Calculated properties

Formula; Space group; System; Functional; Volume [Å³ per atom]; experimental value
LiYSn; P-62m; -; r²SCAN; 24; -
BaCe2CoS5; I4/mcm; -; r²SCAN; 23; volume = 23.47 Å³/atom (diffraction)
Tl2MnPdF6; #123; -; HSE; 16; -
LaIrSb; #129; no spin; GGA-PBE; 24; -
MgCoNi; #156; -; r²SCAN; 13; -
C15 NbCo2; -; -; GGA-PBE; 13; volume = 12.95 Å³/atom (diffraction)
Tl3TaS4; #217; -; rev-vdW-DF2; 28; volume = 28.20 Å³/atom (diffraction)
ScPd2Zn; #225; -; r²SCAN; 16; -